DFT results

Formula	Symmetry	Case	Theory	Remark	Result	measured
Sr2TiMnO6	#123	-	AM05	not the ground state; doubtful: it includes the strain energy of another functional's geometry	ΔHf -2.83 eV atom⁻¹	-
HfTiN2	#156	-0.5% uniaxial strain along [1-100]	PBEsol	-	average transverse strain 0.125 %	-
Fe3Co2Pt	#123	-	r2SCAN	-	total magnetic moment per atom 2.14 Bohr magnetons per atom	-
NaVOH3	#2	on the lattice of NaNbOH3	HSE06	-	total magnetic moment per atom 0.17 Bohr magnetons per atom	-
Sn2PbSi2	#160	-	r2SCAN	-	average volume per atom 30.0 Å³ per atom	-
GaAlAs2	#156	-	HSEsol	-	calculated band gap 1.65 eV	-
NiAgIn	P3m1	-	PBEsol	-	ΔHf -0.02 eV atom⁻¹	-
Ca2SnO4	Pbam	-1% uniaxial strain along [001]	rigid-ion Morse (force field)	-	frequency of the lowest Γ-point optical mode (negative values denote imaginary frequencies) 94.02 cm^-1	-
ReO3	#182	-	r2SCAN	-	average volume per atom 11.3 Å³ per atom	ReO3 (Pm-3m): volume 13.02 Å³/atom (diffraction)
FeNiZnPb	#99	-	PET-OMat-S (machine-learned potential)	-	frequency of the lowest Γ-point optical mode (negative values denote imaginary frequencies) 59.30 cm^-1	-
Cd2SnSe2Te	Imm2	-	PBEsol	-	density ρ 6.930 g/cm³; mean nearest-neighbour distance 2.872 Å; cell length a 4.156 Å; unit-cell edge length b 5.851 Å; lattice parameter c 12.40 Å; average of the 6 shortest interatomic distances from the Cd site 2.911 Å	-
YAlBN3	#156	-	PBE	-	density ρ 4.067 g/cm³; mean nearest-neighbour distance 1.796 Å; cell length a 3.196 Å; lattice parameter c 15.57 Å; average of the 4 shortest interatomic distances from the Y site 2.164 Å	-
LaYAl2O6	#123	-	MACE-MPA-0 (machine-learned potential)	without LO-TO splitting	maximum zone-center phonon frequency (no LO-TO splitting) 739 cm^-1	-
RuCoNi2Ge4	#6	-1.5% biaxial strain in the (001) plane	PBE	-	DOS near EF (about ±0.4 eV) 0.411 states/eV per atom	-
Li5Cl4Br	#139	-	PET-OMat-S (machine-learned potential)	-	ΔHf -1.89 eV atom⁻¹	-
V2SiN2S2	#187	-2.4% biaxial strain in the (0001) plane, other dimensions held	MACE-MPA-0 (machine-learned potential)	-	strain energy 19.19 meV atom⁻¹; average of the two in-plane principal stresses (tension taken as positive) -11.92 GPa	-